DFT results

- InAl5P6 (Cm): PBE energy of formation -0.55 eV per atom
- SbB3N4 (C2/m): LDA energy of formation -0.99 eV per atom
- LaScSi2O7 (C2): r2SCAN energy of formation -3.44 eV per atom
- Ba3PbF8 (Pm-3m): BLYP energy of formation -3.61 eV per atom
- La3NbO7 (Cmmm): SevenNet-0 (machine-learned potential) energy of formation -3.30 eV per atom
- Zn2Ta2O7 (Fd-3m): PBEsol energy of formation -2.20 eV per atom
- Hg4SSe3 (P3m1): PET-OMAD-S (machine-learned potential) energy of formation -0.19 eV per atom
- Tl2Pb2CuO6 (I4/mmm): r2SCAN (remark: doubtful: it includes the strain energy of another functional's geometry) energy of formation -0.84 eV per atom
- Pb2Ge5C (P3m1): MACE-MPA-0 (machine-learned potential) energy of formation 0.54 eV per atom
- LaPd2P2 (I4/mmm): PBE (remark: doubtful: it includes the strain energy of another functional's geometry) energy of formation -0.97 eV per atom
- Al5As2Sb3 (R3m): PBE energy of formation -0.26 eV per atom
- HfNbO4 (P21): MACE-MPA-0 (machine-learned potential) energy of formation -3.10 eV per atom
- BaPbSn2O6 (P4/mmm): PBEsol energy of formation -1.88 eV per atom
- CoBC (P-6m2): PBE energy of formation 0.31 eV per atom
- KScHf2O6 (Amm2): PBE energy of formation -3.14 eV per atom
- NbW (Pm-3m): MACE-MPA-0 (machine-learned potential) energy of formation -0.04 eV per atom
- rock-salt niobium(IV) carbide: rSCAN (remark: doubtful: it includes the strain energy of another functional's geometry) energy of formation -0.71 eV per atom [experiment: formation enthalpy -138.1 kJ/mol (cubic, 298 K)]
- Fe2IrPd2Ni3 (Pmm2): PET-OMat-S (machine-learned potential) energy of formation -0.01 eV per atom
- Al2Cu (P4/mmm): PBE (remark: doubtful: it includes the strain energy of another functional's geometry) energy of formation -0.03 eV per atom [experiment: Al2Cu (θ, I4/mcm): formation enthalpy -40.2 kJ/mol]
- In4S (P-421c): PBE (remark: doubtful: it includes the strain energy of another functional's geometry) energy of formation -0.03 eV per atom
- A15 trimolybdenum silicide: PBEsol (remark: doubtful: it includes the strain energy of another functional's geometry) energy of formation -0.36 eV per atom [experiment: formation enthalpy -125.2 kJ/mol, or -0.3244 eV/atom (298 K, combustion calorimetry)]
- Cd2ZnN2 (I4/mmm): LDA (remark: doubtful: it includes the strain energy of another functional's geometry) energy of formation 0.31 eV per atom
- Sb2WSe6 (Aea2): PBEsol energy of formation -0.06 eV per atom
- Mg5Au (R32): PW91 energy of formation -0.21 eV per atom